Crystal, Symmetry, Case, Method, Remark, Result, experiment
GdGa2, P6/mmm, "(11-20) surface, 8.4 Å film", HSE12s, doubtful: it includes the strain energy of another functional's geometry, surface energy per unit area 1.37 J/m^2, -
Ta-Mo compound Ta₂Mo₅, No. 166, "(101̄1) slab, 3.8 Å film", DFT (PBEsol), -, theoretical energy gap 0.00 eV, -
magnesium aluminum niobium oxide Mg₄AlNbO₈, No. 216, "neutral Mg-site vacancy (VMg), 56-atom cell, from the pure elements", r²SCAN+rVV10, -, formation energy E_f 8.84 eV, -
titanium tungsten germanide Ti₄WGe₃, No. 140, "(101) slab, 11.3 Å film", hybrid DFT (HSE06), -, DOS within ~0.2 eV of E_F 0.489 states/eV per atom, -
PbZnSeTe, No. 156, -, PET-OMat-S+D3(BJ) (machine-learned potential), -, average volume per atom 30.9 Å3/atom, -
lanthanum antimonide LaSb, No. 123, -, DFT (PBEsol), -, average volume per atom 29.0 Å3/atom, LaSb (Fm-3m): volume 34.35 Å³/atom (diffraction)
MnGeCl₄, No. 12, "neutral Cl on the Ge site (ClGe), 36-atom cell, from the pure elements", DFT (r2SCAN), doubtful: it includes the strain energy of another functional's geometry, formation energy E_f 3.84 eV, -
Sr₄Zn₂N₂AsP, No. 6, -, DFT (PBEsol), -, aggregate compressional wave velocity V_P 4.712 km/s; polycrystalline transverse sound velocity 2.729 km/s; Debye temperature derived from elastic moduli 323.5 K, -
TiNb2WAl12, Cmm2, "neutral W-on-Nb antisite (site 2 of 2), 48-atom cell, from the pure elements", DFT (r2SCAN), -, formation energy E_f 1.17 eV, -
hafnium titanium nitride Hf₂Ti₅N₇, No. 166, -, PET-MAD-S 1.6 (machine-learned potential), -, formation energy per atom -1.95 eV per atom, -
In₄Al₃P₆As, No. 160, "Sn-on-In substitution (SnIn) (site 1 of 4), 1 in 12", DFT (r2SCAN), -, substitutional energy 1.59 eV, -
ordered Sn₀.₀₆₂₅Ge₀.₈₇₅Si₀.₀₆₂₅, No. 160, -, PBE0, -, theoretical largest eigenvalue gap in the neighborhood of the Fermi level 0.776 eV; theoretical ε(lowest unoccupied) − ε(highest occupied) 0.776 eV, -